Crystal, Symmetry, Method, Result, experimental value
L12 FeNi3, Pm-3m, r2SCAN, saturation magnetic polarisation J_s 1.43 T; Fermi-level spin polarization -58 %, "saturation magnetisation 1.265 T (Cu3Au (L1_2) type, ordered, 298 K)"
Sr3CoIrO6, R-3c, r2SCAN, saturation magnetic polarisation J_s 0.32 T, -
monoclinic Mn5(TeO3)4Cl2, P21/c, r2SCAN+U+rVV10, saturation magnetic polarisation J_s 0.16 T, -
BaMn4O8, I4/m, r2SCAN+U, saturation magnetic polarisation J_s 1.13 T; Fermi-level spin polarization 100 %, -
EuMn2O8, P-3m1, r2SCAN+rVV10, saturation magnetic polarisation J_s 0.53 T; Fermi-level spin polarization 100 %, -
La3FeO7, Cmcm, r2SCAN, saturation magnetic polarisation J_s 0.23 T, -
MnH10C8O12, P-1, r2SCAN+U+rVV10, saturation magnetic polarisation J_s 0.20 T, -
CrRhSnO6, P42nm, r2SCAN, saturation magnetic polarisation J_s 0.12 T; Fermi-level spin polarization 100 %, -
tetragonal Ta2Ru, I4/mmm, r2SCAN, saturation magnetic polarisation J_s 0.048 T; Fermi-level spin polarization 42 %, -
cubic Pd2MnSn, Fm-3m, r2SCAN, saturation magnetic polarisation J_s 0.78 T; Fermi-level spin polarization -10 %, saturation moment per atom 1.05 μB
CrFe2Rh, I4/mmm, r2SCAN, saturation magnetic polarisation J_s 0.63 T; Fermi-level spin polarization -59 %, -
rhombohedral Ba2Ni2Si, R-3m, r2SCAN+rVV10, saturation magnetic polarisation J_s 0.085 T; Fermi-level spin polarization 13 %, -
GdBr2F, P63/mmc, r2SCAN+rVV10, saturation magnetic polarisation J_s 0.84 T, -
Bi2FeO6, P42/mnm, r2SCAN+U, saturation magnetic polarisation J_s 0.44 T; Fermi-level spin polarization -57 %, -
Fe2AlO4 spinel, Fd-3m, r2SCAN, saturation magnetic polarisation J_s 1.49 T; Fermi-level spin polarization -100 %, -
triclinic Np3O8F2, P-1, r2SCAN+rVV10, saturation magnetic polarisation J_s 0.056 T, -
triclinic Sb2F13, P-1, r2SCAN+rVV10, saturation magnetic polarisation J_s 0.056 T; Fermi-level spin polarization -100 %, -
trigonal La2Co3, P-3m1, r2SCAN+rVV10, saturation magnetic polarisation J_s 0.65 T; Fermi-level spin polarization -18 %, -
Ni2Fe3Sn(PO4)6, R3, r2SCAN, saturation magnetic polarisation J_s 0.49 T; Fermi-level spin polarization 100 %, -
monoclinic Y2Sc4Al3C3, C2/c, r2SCAN, saturation magnetic polarisation J_s 0.052 T; Fermi-level spin polarization -18 %, -
monoclinic Fe(SO4)2, C2/m, r2SCAN+U+rVV10, saturation magnetic polarisation J_s 0.53 T; Fermi-level spin polarization -100 %, -
triclinic Mn3O5, P-1, r2SCAN, saturation magnetic polarisation J_s 0.003 T; Fermi-level spin polarization -44 %, -
monoclinic UHf2S6, C2/m, r2SCAN+rVV10, saturation magnetic polarisation J_s 0.11 T; Fermi-level spin polarization 100 %, -
CaIrO3, Pnma, r2SCAN, saturation magnetic polarisation J_s 0.20 T; Fermi-level spin polarization -82 %, "CaIrO3 (Cmcm): saturation moment per atom 0.008 μB (polycrystal, 5 K, SQUID magnetometry)"
monoclinic CeYC2Cl2, Cm, r2SCAN+rVV10, saturation magnetic polarisation J_s 0.084 T; Fermi-level spin polarization 21 %, -
orthorhombic Ba2NiP, Imm2, r2SCAN+rVV10, saturation magnetic polarisation J_s 0.081 T; Fermi-level spin polarization -30 %, -
monoclinic PuVBr6, C2/m, r2SCAN+U+rVV10, saturation magnetic polarisation J_s 0.34 T; Fermi-level spin polarization 100 %, -
triclinic Ca2FeRhO6, P-1, r2SCAN, saturation magnetic polarisation J_s 0.21 T; Fermi-level spin polarization -99 %, -
trigonal Sr2Ni3, P-3m1, r2SCAN+rVV10, saturation magnetic polarisation J_s 0.056 T; Fermi-level spin polarization -34 %, -
tetragonal MnCoAl2, P4/mmm, r2SCAN, saturation magnetic polarisation J_s 0.60 T; Fermi-level spin polarization -10 %, -
rhombohedral Mn3V(PO4)6, R3, r2SCAN, saturation magnetic polarisation J_s 0.057 T; Fermi-level spin polarization 88 %, -
B2 MnNi, Pm-3m, r2SCAN, saturation magnetic polarisation J_s 2.25 T; Fermi-level spin polarization -39 %, -